First-principles data

Task: estimate the r2SCAN+U result for tetragonal Al₂Np₂O₅ [P4/mmm, No. 123].
Answer: 2p orbital population per O atom (occupied states) 5.0 and occupied O 2p band centre relative to the VBM -6.05 eV

Task: estimate the DFT (r2SCAN) result for YMnCoP2 [I-4m2].
Answer: Fermi-level density of states 0.36 per eV per atom

Task: estimate the hybrid DFT (HSE06) result for 6R-Se₂Ta.
Answer: theoretical band gap Eg 0.00 eV
In the lab, Se2Ta (P63/mmc) shows a band gap of 0 eV (a metal, no gap).

Task: estimate the DFT (r2SCAN) result for tetragonal AgMgSc [I4mm, No. 107].
Answer: reflectance trough wavelength 410 nm and dip reflectance 38 %

Q: What does DFT (r2SCAN) give for tetragonal Ag₈CaIn₄ [I4/mmm, No. 139]?
A: The electric field gradient (EFG) Vzz at indium nuclei is -4.70 ×10²¹ V/m², the EFG asymmetry (In) is 0.49, the magnitude of the In quadrupole coupling constant is 87.7 MHz and the maximum indium nuclear quadrupole resonance (NQR) frequency is 14.3 MHz.

Task: estimate the DFT (r2SCAN) result for tetragonal AlGa₂Nb [I4/mmm, No. 139].
Answer: Nb 4d projected DOS at the Fermi level (states/eV per Nb atom) 0.46, Ga 4s projected DOS at the Fermi level (states/eV per Ga atom) 0.002, Ga 4p projected DOS at the Fermi level (states/eV per Ga atom) 0.037 and Al 3p projected DOS at the Fermi level (states/eV per Al atom) 0.011

Q: What does DFT (r2SCAN) give for hexagonal MoZn₃ [P6₃/mmc, No. 194]?
A: The Fermi-level density of states is 0.16 per eV per atom.

Task: estimate the DFT (r2SCAN) result for orthorhombic F₈NaRbY₂ [Pmmm, No. 47].
Answer: energy separation between the two highest valence bands 0.14 eV

Q: What does DFT (r2SCAN) give for orthorhombic GeHoRu [Pnma, No. 62]?
A: The 4p orbital population per Ge atom (occupied states) is 2.8 and the DOS-weighted average of E − EF over occupied Ge 4p states is -3.18 eV.

Task: estimate the DFT (r2SCAN) result for orthorhombic AuGa₂InSr [Imm2, No. 44].
Answer: interband part of Im ε(ω) at a photon energy of 0.5 eV 28, interband part of Im ε(ω) at a photon energy of 0.75 eV 18, interband part of Im ε(ω) at a photon energy of 1 eV 18, interband part of Im ε(ω) at a photon energy of 1.25 eV 24, interband part of Im ε(ω) at a photon energy of 1.5 eV 33 and interband part of Im ε(ω) at a photon energy of 2 eV 18

Task: estimate the r2SCAN+rVV10 result for monoclinic C₅H₉Br₃O₂ [P2₁/m, No. 11].
Answer: 2p orbital population per C atom (occupied states) 2.7, occupied C 2p band centre relative to the VBM -5.55 eV, 1s orbital population per H atom (occupied states) 0.7, occupied H 1s band centre relative to the VBM -5.45 eV, 2p orbital population per O atom (occupied states) 4.5 and occupied O 2p band centre relative to the VBM -3.87 eV

Q: What does hybrid DFT (HSE06) give for KMn(SO4)2 [C2/m]?
A: The theoretical Eg (direct) is 3.04 eV.